| formula | symmetry | case | functional | remark | largest spin moment on one atom [μB] | lab value |
|---|---|---|---|---|---|---|
| lanthanum yttrium lutetium oxide LaY<sub>2</sub>LuO<sub>6</sub> | P3m1, no. 156 | strontium replacing yttrium (SrY) (4-fold site), 1 in 6 | PBE | - | 0.126 | - |
| brucite-type H<sub>2</sub>FeO<sub>2</sub> | - | - | rev-vdW-DF2 | - | 3.601 | ordered moment 3.5 μB (for Fe, 10 K, neutron powder diffraction) |
| scandium aluminum nitride ScAlN<sub>2</sub> | P3m1, no. 156 | neutral nitrogen vacancy defect (VN) (next to 1 Al and 3 Sc), 36-atom cell | PBEsol | - | 0.122 | - |
| Cr<sub>2</sub>Si<sub>2</sub>Te<sub>5</sub>S | - | two-dimensional (2D) nanosheet | PBE | - | 2.898 | - |
| calcium manganite | Pnma, no. 62 | - | PBE | not the ground state | 2.694 | ordered moment 2.75 μB (orthorhombic perovskite, for Mn) |
| RbCl | R-3m | Se substituting for Cl, under +1% of biaxial strain in the (111) plane, 1 in 16 | PBE | doubtful | 0.737 | - |
| pyrite cobalt disulfide | - | - | HSEsol | - | 1.103 | ordered moment 0.85 μB (for Co, neutron diffraction) |
| calcium titanium manganese oxide Ca<sub>2</sub>Ti<sub>2</sub>MnO<sub>8</sub> | C2/m, no. 12 | - | PBEsol | - | 2.390 | - |